When AgTlSe₂ [I4̄m2, tetragonal] is calculated with GGA-PBEsol, the cell volume per atom is 23.8 Å³/atom. Experiment gives AgTlSe2 (P-31m) a volume of 28.01 Å³/atom (diffraction).

When Mn₃S₂Te [P3m1, trigonal] is calculated with GGA-PBE (remark: not the ground state), the cell volume per atom is 25.0 Å³/atom.

When GeBiSbTe4 [R3m] is calculated with rev-vdW-DF2, the formation energy per atom is -0.02 eV atom⁻¹.

When WGe₂ (tungsten digermanide) [I4/mmm, tetragonal] (at p = 4.5 GPa) is calculated with GGA-PBE, the lowest optical-branch frequency at the BZ center (negative for an imaginary mode) is 170.7 cm-1.

We ran GGA-PBEsol on FeCr₂S₄ (iron chromium sulfide) [Fd3̄m, cubic] (uniaxial strain ε = +2.4% along [110]) and found that its density is 4.162 g/cm^3, its mean NN distance is 2.263 Å, its d_min(Fe–first shell) is 2.220 Å, its longest Fe bond length in the first coordination shell is 2.234 Å and its average Poisson strain is -0.747 %. Experiment gives unstrained FeCr2S4 (daubreelite, spinel, Fd-3m) a density of 3.81 g/cm³.

When LiAlTi₂O₆ [Pmm2, orthorhombic] (at p = 6 GPa) is calculated with PET-OMAD-S (machine-learned potential), the cell volume per atom is 10.3 Å³/atom.

When CdSnO₂ [P2₁/m, monoclinic] (at p = 2 GPa) is calculated with r²SCAN, the longest O bond length in the first coordination shell is 2.411 Å and the ΔV/V_0 is -3.218 %.

When CdMnSe₂ [C2/m, monoclinic] is calculated with GGA-PBE, the net spin moment is 0.00 Bohr magnetons per atom.

When Zn₆STe₅ [Cm, monoclinic] is calculated with HSE06@PBE, the calculated bandgap energy is 1.54 eV.

We ran GGA-PBEsol on PbY₂ZrO₆ [R32, rhombohedral] and found that its cell volume per atom is 14.7 Å³/atom.

We ran GGA-PBEsol on Al₂AsSb [Pmn2₁, orthorhombic] (uniaxial strain ε = -4.5% along [010]) and found that its unit-cell edge length a is 4.197 Å, its unit-cell edge length b is 8.021 Å, its unit-cell parameter c is 6.022 Å, its density is 4.105 g/cm^3, its mean NN distance is 2.485 Å and its d_min(Sb–first shell) is 2.621 Å.

We ran PBE+D3(BJ) on W₃MoS₇Se [P3m1, trigonal] (-1% biaxial strain parallel to (0001)) and found that its lowest optical-branch frequency at the BZ center (negative for an imaginary mode) is 20.19 cm-1.

When SrI₂ (strontium iodide) [Fm3̄m, cubic] (+1.5% biaxial strain parallel to (001)) is calculated with GLLB-SC, the calculated bandgap energy is 5.58 eV.

When LaCuOSe [P4/nmm] (-1% biaxial strain in the (110) plane) is calculated with AM05, the electron effective mass is 0.47 m_e.

We ran GGA-PBE on Ti₄IrCo₆Ge₆ [Im3̄m, cubic] and found that its cell volume per atom is 13.6 Å³/atom.

When Fe2O3 [R-3c] (-4.5% biaxial strain in the (0001) plane) is calculated with GGA-PBEsol (remark: doubtful), the elastic strain energy is 37.18 meV/atom.

When LaLuO₃ (lanthanum lutetium oxide) [P3m1, trigonal] (strained +6.75% in shear between [0001] and [11̄00]) is calculated with HSE06@PBE, the calculated lowest direct band-gap energy E_dir is 6.000 eV. When unstrained LaLuO3 (perovskite, Pnma) is measured, the optical gap is 5.6 eV.

When Zr₄SSe₅Te₂ [Pm, monoclinic] is calculated with MACE-MPA-0 (machine-learned potential) (remark: doubtful: it includes the strain energy of another functional's geometry), the formation energy per atom is -1.14 eV atom⁻¹.

When HfZrSe₄ [C2/m, monoclinic] (+1.5% biaxial strain parallel to (100)) is calculated with PBE+D3(BJ), the unit-cell edge length a is 13.71 Å, the unit-cell edge length b is 3.788 Å, the unit-cell parameter c is 6.548 Å, the density is 6.508 g/cm^3, the mean NN distance is 2.682 Å and the d_min(Hf–first shell) is 2.678 Å.

We ran r²SCAN on Hf2Ti3NbN6 [C2/m] (+2% biaxial strain in the (001) plane) and found that its cell volume per atom is 10.8 Å³/atom.

We ran LDA on In₂BP₂As [Imm2, orthorhombic] and found that its lowest optical-branch frequency at the BZ center (negative for an imaginary mode) is 62.36 cm-1.

When Pb₂ZrSnO₆ [Amm2, orthorhombic] is calculated with TPSS (remark: doubtful: it includes the strain energy of another functional's geometry), the energy relative to the Pmm2 ordering is -8.787 meV/atom.

When LiV₃Mn₂O₈ [C2/m, monoclinic] is calculated with PBE+U, the net spin moment is 1.00 Bohr magnetons per atom.

We ran LDA on InScZnO4 [R3m] (+2% biaxial strain in the (0001) plane, other dimensions held) and found that its electron effective mass is 0.25 m_e.